Computed values

1. calcium manganese chromium selenide CaMnCr4Se8 (F-43m), uniaxially strained by +1% along [111], zero transverse strain: hybrid DFT (HSE06) theoretical VBM–CBM gap 1.30 eV
2. Mg-Ti-Pd compound MgTi2Pd3 (P4/mmm): hybrid DFT (HSE06) lowest optical phonon frequency at Γ (imaginary shown as negative) 69.14 cm^-1
3. ordered Cd0.25Zn0.75Se (R3m): PET-OMAD-S (machine-learned potential) volume per atom 23.7 A^3/atom
4. AsCdGeSb (Cc), biaxial ε∥ = +2%, (100) plane: DFT-LDA volume per atom 27.8 A^3/atom
5. TaAs2 (P6422): DFT-LDA volume per atom 16.2 A^3/atom
6. Cu-Sn compound Cu3Sn4 (C2/m): DFT (r2SCAN) distance from copper to the closest atom in its first coordination shell 2.647 angstrom, longest center-to-vertex distance in the Cu coordination polyhedron 2.829 angstrom
7. NbRhSn half-Heusler: DFT (r2SCAN) E_f -0.58 eV per atom
8. barium lanthanum silver sulfide BaLaAgS3 (Cmcm), +3% [001] uniaxial strain: DD-RSH-CAM theoretical minimum direct energy gap 3.473 eV
9. beta-beryllium monoxide, pressure: 2.5 GPa: Tersoff (force field) volume per atom 7.9 A^3/atom; vs experiment: BeO (P42/mnm) at ambient pressure: volume = 6.97 Å³/atom (diffraction)
10. Hg2S4Si (I-42m): DFT (r2SCAN) static relative permittivity 17.9
11. rubidium bisulfide (P2_1/m), +1.5% (010) biaxial strain, out-of-plane dimension fixed: r2SCAN+D3(BJ)-ATM E(ε) − E(0) 1.140 meV per atom, mean in-plane stress (negative in compression) 0.448 GPa
12. ordered In0.5Ga0.125Al0.375As (I-4m2), same cell size and shape as In4GaAl3Sb8: DFT-LDA theoretical VBM–CBM gap 0.00 eV